| Crystal | Symmetry | expt. | Functional | Volume per atom [Å³ per atom] |
|---|---|---|---|---|
| alpha-AlF3 | R-3c | volume 10.92 Å³/atom (diffraction) | r2SCAN | 10.7 |
| ordered W0.625Mo0.375 | P4/mmm | - | PBEsol | 15.5 |
| ordered Cd0.8Hg0.2Te | R3m | - | HSE06 | 35.3 |
| CrIr | P4/mmm | - | PBEsol | 12.7 |